DFT results

With DFT-PBE, we obtain for MoReSe4 [P-6m2, no. 187] (pressure: 3 GPa) a density of states within about 0.2 eV of the Fermi level of 0.489 states/eV per atom.

Calculations on Li4BN2Cl [P4/mmm] with PET-OMat-S (machine-learned potential) yield a volume of 17.1 Å³/atom.

Calculations on GaAlN2 [P3m1, no. 156] with DFT-PBEsol yield a hole mass (harmonic mean over directions) of 0.681 m_e.

Calculations on AuNi3Sn4 [P2/m, no. 10] with PW91 yield a volume of 19.1 Å³/atom.

Calculations on SrAl2B2O7 [R32, no. 155] with hybrid DFT (HSE06) yield a calculated smallest direct gap of 6.414 eV.

Calculations on L12 TiCo3 with DFT-PBEsol yield a density of 8.381 g/cm³, a mean distance to the nearest neighbour of 2.506 Å, a lattice constant a of 3.544 Å and a mean distance from the Co site to its 12 nearest neighbours of 2.506 Å. In the lab, TiCo3 (Pm-3m) shows a = 3.571 Å (diffraction).

With PET-OMat-S (machine-learned potential), we obtain for InGa4AsSb4 [R3m, no. 160] (biaxial ε∥ = +2%, (0001) plane) an energy relative to the unstrained cell of 6.884 meV/atom and a mean in-plane stress, positive in tension of 1.757 GPa.

Calculations on a two-dimensional structure of Hf2Se3S (uniaxially strained by -0.8% along a shortest lattice vector) with DFT-PBE yield a hole mass (harmonic mean over directions) of 0.187 m_e, an energy relative to the unstrained cell of 0.623 meV/atom and a uniaxial stress, positive in tension of -0.580 N/m.

With DFT (LDA), we obtain for Ta3Mo3Co7 [R3m, no. 160] a density of 12.81 g/cm³, a mean distance to the nearest neighbour of 2.438 Å, a lattice constant a of 4.706 Å, a lattice constant c of 25.21 Å and a mean distance from the Ta site to its first shell of neighbours of 2.774 Å.

Calculations on AuAlI4 [R-3m] with PBE+D3 yield a density of states within about 0.2 eV of the Fermi level of 1.131 states/eV per atom.

Calculations on SnGeSi14 [P-42m, no. 111] (uniaxial [001] strain of +4.5%, laterally clamped) with WC yield a calculated band gap of 0.16 eV.

Calculations on Sn2CGe [P-4m2, no. 115] with optB88-vdW yield a formation energy of 0.70 eV/atom.

With DFT-PBE, we obtain for TaP [P63/mmc] a density of states within about 0.2 eV of the Fermi level of 0.360 states/eV per atom and a mean Fermi velocity of 3.674 10⁵ m/s.

Calculations on LiMnRhO4 [Imma, no. 74] (uniaxial [100] strain of +2%, laterally clamped) with DFT-PBEsol yield a net magnetic moment of 0.43 μB/atom.

With DFT-PBE, we obtain for a two-dimensional structure of SnBiSbTe4 a mean in-plane Young's modulus of the sheet of 71.21 N/m.

Calculations on L10 FePd [P4/mmm] (spins ferromagnetic) with SCAN yield a net magnetic moment of 1.72 μB/atom. In the lab, Fe0.5Pd0.5 (alloy, Fm-3m) shows a saturation moment per atom of 1.586 μB.